DFT results

We ran RPBE on CaF2-type CoSi2 and found that its average volume per atom is 13.1 Å^3/atom. In the lab, it shows a volume of 12.87 Å³/atom (diffraction).

When Sr2NbTiO6 in P4/mmm is calculated with MACE-MPA-0 (machine-learned potential), the bulk modulus B0 is 173 GPa.

When La2RuNi3Si4 in P4mm is calculated with DFT (PBE), the average volume per atom is 16.6 Å^3/atom.

We ran MEAM (force field) on MnFe2Co9 in P4/mmm and found that its C44 is 108.2 GPa.

When Al2B2GaN5 in Cm, monoclinic (+1% uniaxial strain parallel to [001]) is calculated with DFT (PBEsol), the conduction-band effective mass is 0.41 m_0.

When C2CoNiO6 in R-3, rhombohedral is calculated with DFT (PBEsol), the maximum site-projected spin moment is 2.494 μB.

When O7ScSi2Y in C2, monoclinic is calculated with HSEsol, the calculated energy band gap is 6.69 eV.

We ran DFT (PBEsol) on a 2D slab of BN and found that its calculated energy band gap is 4.64 eV.

We ran HSE06@PBE on low clinoenstatite MgO3Si ([010]–[001] shear strain: +1.12%) and found that its calculated Eg^dir is 6.496 eV. Measurements on unstrained MgO3Si (enstatite, Pbca) find a band gap of 8.8 eV (300 K, normal-incidence specular reflectance).

We ran DFT (PBEsol) on InZn2Zr in P4/mmm, tetragonal and found that its average volume per atom is 17.7 Å^3/atom.

We ran DFT (PBEsol) on Bi2Th in P4/nmm, tetragonal (pressurized to 2 GPa) and found that its softest optical mode frequency at q = 0 (negative if unstable) is 41.65 cm^-1.

When Fe3NiP4 in Pm, monoclinic (-1.5% uniaxial strain parallel to [100]) is calculated with DFT (PBEsol), the density of states within about 0.2 eV of the Fermi energy is 0.369 states/eV per atom, the strain energy per atom is 3.165 meV/atom and the tension-positive uniaxial stress is -5.961 GPa.